r²SCAN+U run on NiW2O6 (P1) finished: maximum local magnetic moment = 1.62 μ_B, magnetization = 0.00 T, E(lowest non-FM order) − E(FM) = -45 meV per magnetic atom
r²SCAN run on Cu4MgO3 (Pm) finished: density = 6.37 g/cc, E_coh per atom = 4.28 eV/atom, DOS(EF) = 0.169 per eV per atom
G0W0 with spin-orbit coupling run on BaZrS3 (Cmcm) finished: calculated Eg = 1.72 eV [experiment: BaZrS3 (distorted perovskite, Pnma): band gap 1.81 eV (ceramic, 300 K, photoluminescence)]
r²SCAN run on CuO (P4_2/mmc) finished: density = 6.14 g/cc, E_hull (compound itself excluded from the hull) = 9 meV atom⁻¹, E_coh per atom = 4.13 eV/atom [experiment: CuO (C2/c): cohesive energy 744.8 kJ/mol (standard enthalpy of atomisation at 298 K); CuO (tenorite, C2/c): density 6450 kg/m³]
r²SCAN run on W2MoN5 (Pc) finished: total magnetic moment per atom = 0.00 μ_B/atom
r²SCAN+U run on KNiO2 (P2_1/c) (remark: the magnetic order is undecided) finished: total magnetic moment per atom = 0.00 μ_B/atom
r²SCAN run on Tl4SiO4 (I4_1/a) finished: density = 7.32 g/cc, E_hull (compound itself excluded from the hull) = 19 meV atom⁻¹, E_coh per atom = 4.21 eV/atom
r²SCAN+U run on Au2RuMoO6 (P21/m) finished: calculated Eg = 0.58 eV
HSE06+D3 run on cyclododecasulfur (S) finished: calculated Eg = 3.09 eV [experiment: S (Fddd): band gap 2.5 eV]
r²SCAN run on Ca3Ti3Cu4 (Pmmn) finished: formation enthalpy = -0.10 eV/atom
r²SCAN run on WFe6Si (P4/mmm) finished: modulus of rigidity = 95 GPa, Young's modulus E = 242 GPa
r²SCAN run on ScIrSb (F-43m) finished: density = 9.49 g/cc, E_coh per atom = 5.54 eV/atom, DOS(EF) = 0.821 per eV per atom
r²SCAN+rVV10 run on VSI (Pnma) finished: total magnetic moment per atom = 0.67 μ_B/atom
r²SCAN run on Ca3Ag4Si3 (C2/m) finished: density = 5.20 g/cc, E_hull (compound itself excluded from the hull) = 15 meV atom⁻¹, E_coh per atom = 3.56 eV/atom, DOS(EF) = 0.22 per eV per atom
r²SCAN run on NaFeO2(210) surface (Fdd2) (remark: perhaps lowered by a distortion) finished: specific surface energy = 0.85 J/m²
r²SCAN+rVV10 run on SiAs2Se5 (P-1) finished: volume per atom = 28.7 A^3/atom